Computed values

monoclinic tantalum dioxyfluoride (Cc) / HSE06 / calculated min. direct gap 4.80 eV [lab value: TaO2F (perovskite-type with empty A site, Pm-3m): band gap = 4.1 eV (powder, diffuse reflectance)]
monoclinic sodium copper telluride NaCu₃Te₂ (C2/m) / r²SCAN / V/N 21.7 Å³ per atom
hexagonal cesium potassium hafnium chloride CsKHfCl₆ (P6₃mc) / r²SCAN / ΔE_f -2.29 eV/atom
orthorhombic lanthanum sulfide iodide (Pbca) / r2SCAN+rVV10 / calculated min. direct gap 2.60 eV
monoclinic ruthenium tetraphosphide (C2/m) / HSE06 / calculated E_g 0.00 eV [lab value: RuP4 (r, CdP4 type, P21/c): band gap = 0.38 eV (powder, 300 to 500 K, thermal gap, twice the resistivity activation energy, resistivity vs temperature)]
cubic perovskite barium metasilicate (Pm3̄m) / HSE06 / calculated E_g 3.33 eV
tetragonal rubidium lithium zinc oxide RbLiZnO₂ (I4̄m2) / HSE06 / calculated E_g 3.93 eV
ordered inverse spinel magnesium orthotitanate / r2SCAN, of the electrons alone, at long wavelengths / refractive index n 1.946 / Δn 0.027 [lab value: Mg2TiO4 (cubic, Fd-3m): refractive index = 1.959 (at 589 nm)]
rhombohedral zinc indium sulfide (R3m) / r2SCAN+rVV10 / V/N 22.7 Å³ per atom [lab value: volume = 22.65 Å³/atom (diffraction)]
tetragonal Ba-Au-Sn compound BaAu₂Sn₂ (P4/nmm) / r²SCAN / V/N 26.3 Å³ per atom [lab value: volume = 25.76 Å³/atom (273 K, diffraction)]
1T'-tantalum ditelluride / r²SCAN / net magnetization 0.00 Bohr magnetons per atom
trigonal PtTeSe (P3m1) / optB86b-vdW / net magnetization 0.00 Bohr magnetons per atom
trigonal WB₂Se₃S (P3m1) / PBEsol, with HSE06's band energies / basal-plane μ_p 310 cm2/V·s / acoustic-phonon contribution to the hole resistivity, to the nearest 5% 50 %
monoclinic yttrium niobate (P2/c) / HSE06 / static dielectric constant ε_0 16.6
rhombohedral sodium strontium phosphide Na₄SrP₂ (R3̄m) / r2SCAN+rVV10 / net magnetization 0.00 Bohr magnetons per atom
orthorhombic thallium bismuth bromide Tl₂BiBr₅ (Pnma) / r2SCAN+rVV10 / net magnetization 0.00 Bohr magnetons per atom